Computed values

At the r2SCAN+rVV10 level, demicheleite-(Br) (BiSBr) [Pnma] shows an enthalpy of formation of -0.66 eV atom⁻¹. Experiment gives it a formation enthalpy of -168.2 kJ/mol (powder, 298 K, decomposition pressure measurements).

According to r2SCAN+rVV10, hexagonal ZnIn2S4 [P63mc] has a V/N of 22.7 Å³/atom. As measured, it has a volume of 22.63 Å³/atom (diffraction).

At the GGA-PBEsol level, Li3NbO4 [P-3m1] shows a magnetization M of 0.00 Bohr magnetons per atom.

At the HSEsol level, Rb2CuAuBr6 (rubidium copper gold bromide) [I4/mmm] shows a V/N of 31.0 Å³/atom.

According to r²SCAN, NbTcSi (niobium technetium silicide) [P-62m] has an enthalpy of formation of -0.68 eV atom⁻¹.

According to r²SCAN, RbCu2TaSe4 (rubidium copper tantalum selenide) [Ama2] has a V/N of 27.0 Å³/atom. In the lab, it shows a volume of 26.66 Å³/atom (diffraction).

At the r2SCAN+rVV10 level, Ta5WSe3 (tantalum tungsten selenide) [Pmmn] shows a V/N of 18.7 Å³/atom.

At the HSE level, Na2ThF6 (sodium thorium fluoride) [P321] shows a theoretical smallest valence-to-conduction band separation at the same k-point of 9.10 eV, a ρ of 5.41 g/cm^3 and a formation energy with respect to competing phases of -25 meV atom⁻¹.

At the HSE level, CrO2 (chromium oxide) [I-42d] shows a theoretical band gap of 1.14 eV.

According to r²SCAN, the Nb-Rh-Ir compound NbRhIr [Pnma] has a theoretical band gap of 0.00 eV.

At the r2SCAN+rVV10 level, the Ca-In-Pb compound CaIn2Pb2 [Cmmm] shows a theoretical band gap of 0.00 eV.

At the r²SCAN level, HgTe (mercury telluride) [P-1] shows a magnetization M of 0.00 Bohr magnetons per atom.

At the GGA-PBE level, LiFeCl3 [P63/mmc] shows a ρ of 1.80 g/cm^3, a formation energy with respect to competing phases of 123 meV atom⁻¹ and a cohesive energy (E_coh) of 3.24 eV atom⁻¹.

According to r2SCAN+U, CaCo4O5 (calcium cobalt oxide) [C2/m] has a theoretical band gap of 2.80 eV.

According to r2SCAN+rVV10, RbAgTe (rubidium silver telluride) [P4/nmm] has a relative mass taken up as O2 in the first step of 5.0 %.

According to r²SCAN, NaSbS2 [C2] has a ρ of 3.60 g/cm^3, a formation energy with respect to competing phases of 9 meV atom⁻¹ and a cohesive energy (E_coh) of 3.18 eV atom⁻¹. Experimentally, NaSbS2 (β, NaCl type, high-temperature modification, Fm-3m) has a density of 3.6 g/cm³ (X-ray density).